{"compound": "SnGeO4", "space_group": "Cmmm", "system": "(010) surface, 9.8 Å film", "method": "DFT-PBEsol", "surface energy γ [J/m^2]": 1.19}
{"compound": "HfNbNO3", "space_group": "P21", "system": "(100) surface, 14.9 Å film", "method": "PET-OMat-S (machine-learned potential)", "surface energy γ [J/m^2]": 1.18}
{"compound": "NaCuAs", "space_group": "P6₃/mmc, no. 194", "method": "DFT-r2SCAN", "unit-cell parameter a [Å]": 4.002, "lattice constant c [Å]": 8.801}
{"compound": "HfSnO4", "space_group": "Cmmm", "method": "DFT-PBE", "unit-cell parameter a [Å]": 6.847, "cell parameter along the b axis [Å]": 6.897, "lattice constant c [Å]": 3.223}
{"compound": "hcp technetium", "system": "(10-10)-oriented surface, 9.4 Å film", "method": "r²SCAN+rVV10", "remark": "doubtful: it includes the strain energy of another functional's geometry", "surface energy γ [J/m^2]": 3.05}
{"compound": "ordered W₀.₅Mo₀.₅Si₂", "space_group": "C2/m, no. 12", "system": "(100)-oriented surface, 3.9 Å film", "method": "DFT-PBEsol", "mean distance to the closest neighbouring atom [Å]": 2.492, "z_max − z_min of the slab's atomic positions [Å]": 2.454, "closest atom–atom distance [Å]": 2.453}
{"compound": "ordered Hf₀.₂Zr₀.₈N", "space_group": "C2/m, no. 12", "system": "C substitutional on N (site 2 of 3), 1 in 15", "method": "DFT-PBEsol", "unit-cell parameter a [Å]": 5.570, "cell parameter along the b axis [Å]": 16.10, "lattice constant c [Å]": 3.216, "avg. dopant–NN distance (6 neighbors) [Å]": 2.266, "relative variation of the volume per atom [%]": 0.554}
{"compound": "CdZnCl4", "space_group": "C2/m", "method": "PBEsol+D3(BJ)", "remark": "doubtful", "harmonic average of the effective mass of holes over crystal directions [m_e]": 1.686}
{"compound": "CdMnSSe", "space_group": "R3m, no. 160", "system": "(11-20)-oriented surface, 7.6 Å film", "method": "DFT-PBE", "remark": "not the ground state", "D(E) averaged from about 0.2 eV below to about 0.2 eV above EF [states/eV per atom]": 0.150, "spin polarisation near the Fermi level [%]": -0.89, "highest spin magnetic moment among all atomic sites [μ_B]": 4.056}
{"compound": "2H-stannic sulfide", "space_group": "P-3m1, no. 164", "system": "freestanding sheet, 1 layer", "observed": "SnS2 (P-3m1): electron affinity = 4.16 eV (single crystal, 300 K, slight surface contamination, possible band bending, XPS and IPES)", "method": "r²SCAN+D3(BJ)", "electron affinity (EA) [eV]": 5.13}
{"compound": "ordered Ge₀.₃₇₅Si₀.₆₂₅", "space_group": "P3m1, no. 156", "system": "P substitutional on Si (site 1 of 5), under -3% of biaxial strain in the (0001) plane, 1 in 20", "method": "SevenNet-l3i5 (machine-learned potential)", "ΔE_sub [eV]": 0.17}
{"compound": "Ti2CN", "space_group": "R-3m", "system": "Mn substituting for Ti, 1 in 14", "method": "DFT-PBE", "D(E) averaged from about 0.4 eV below to about 0.4 eV above EF [states/eV per atom]": 0.353, "spin polarisation near the Fermi level [%]": -3.80, "total magnetization of the cell [μ_B]": 1.271, "highest spin magnetic moment among all atomic sites [μ_B]": 1.708}
{"compound": "TiW", "space_group": "Cmmm, no. 65", "system": "(010)-oriented surface, 13.7 Å film", "method": "PBE+rVV10L", "remark": "doubtful: it includes the strain energy of another functional's geometry", "surface energy γ [J/m^2]": 2.74}
{"compound": "chalcopyrite CGSe", "system": "(110)-oriented surface, 7.9 Å film", "observed": "bulk CuGaSe2 (chalcopyrite, I-42d): band gap = 1.68 eV", "method": "DFT-PBEsol", "calculated direct band gap [eV]": 1.134}
{"compound": "HfO2", "space_group": "P42/nmc", "system": "(100) surface, 5.3 Å film", "observed": "bulk HfO2 (monoclinic, P21/c): band gap = 5.31 eV (powder, 300 K, diffuse reflectance)", "method": "rSCAN", "calculated electronic band gap [eV]": 3.07}
{"compound": "ordered Ge₀.₅Si₀.₅O₂", "space_group": "P-42₁m, no. 113", "system": "(001)-oriented surface, 5.6 Å film", "method": "PET-OMat-S (machine-learned potential)", "surface energy γ [J/m^2]": 0.76}
{"compound": "LiCuAl₁₀O₁₆", "space_group": "P2/m, no. 10", "method": "HSEsol", "calculated electronic band gap [eV]": 2.59}
{"compound": "potassium tetrafluorogallate", "space_group": "I-4m2, no. 119", "method": "DFT-PBEsol", "remark": "doubtful: the pseudopotential, basis or grid may have caused an error", "mean distance to the closest neighbouring atom [Å]": 1.980, "closest atom–atom distance [Å]": 1.833}
{"compound": "δ-Ni₂Al₃", "observed": "a = 4.036, c = 4.9 Å (Ni2Al3 type), density = 4.76 g/cm³ (hexagonal)", "method": "DFT-PBE", "unit-cell parameter a [Å]": 4.042, "lattice constant c [Å]": 4.907, "ρ_calc [g/cm^3]": 4.743, "mean distance to the closest neighbouring atom [Å]": 2.445, "Al–neighbour distance averaged over the 6 closest atoms [Å]": 2.512}
{"compound": "NiRu₃Si₈", "space_group": "Pm-3m, no. 221", "method": "DFT-r2SCAN", "remark": "doubtful: it includes the strain energy of another functional's geometry", "energy of mixing ΔE_mix (reference states: NiSi₂ and RuSi₂, both in space group Fm-3m) [meV atom⁻¹]": -50.28}
{"compound": "cobalt metal", "system": "(0001)-oriented film, about 14 Å thick, with Rh for the outermost Co", "method": "DFT-PBE", "mean distance to the closest neighbouring atom [Å]": 2.481, "vertical height h between the lowest and highest atoms [Å]": 12.34, "distance from a substituted site to the nearest host atom in the film [Å]": 2.578}
{"compound": "ordered Hg₀.₇₅Zn₀.₂₅Se₀.₅Te₀.₅", "space_group": "P1, no. 1", "system": "neutral vacant Zn site, 32-atom cell, from the pure elements", "method": "DFT-r2SCAN", "formation enthalpy [eV]": 2.20}
{"compound": "CoNi₂Si₆", "space_group": "P-3m1, no. 164", "system": "(10-10)-oriented surface, 9.8 Å film", "method": "DFT-PBEsol", "electron work function [eV]": 4.86}
{"compound": "Zn₂Al₅", "space_group": "C2/m, no. 12", "system": "Hg substitutional on Zn, 1 in 10", "method": "PBE+D3", "D(E) averaged from about 0.4 eV below to about 0.4 eV above EF [states/eV per atom]": 0.357}